DFT results

Crystal & Symmetry & Case & Functional & Volume [Å³/atom] & lab value \\
\hline
WRh$_{3}$ & P6$_{3}$/mmc & - & PET-OMat-S (machine-learned potential) & 14.3 & volume = 14.00 Å³/atom (diffraction) \\
SnTi$_{2}$Se$_{6}$ & C2/m & - & r²SCAN+rVV10 & 24.2 & - \\
SnGe9 & Cm & - & HSE06 & 24.1 & - \\
Hf$_{2}$Zr$_{4}$BC$_{3}$ & C2 & - & PET-OMAD-S (machine-learned potential) & 15.5 & - \\
Mg3Au2Cu & Cmmm & - & PBEsol & 16.6 & - \\
tetradymite-type Bi2Te2Se & R-3m & -1.5% uniaxial strain along [1-100] & r²SCAN+D3(BJ)-ATM & 33.0 & - \\
BaSrCo2Ga2Sn4 & Amm2 & - & PBEsol & 22.6 & - \\
ordered In$_{0.5}$Ga$_{0.5}$P$_{0.75}$As$_{0.25}$ & Cmm2 & - & mBEEF & 23.8 & - \\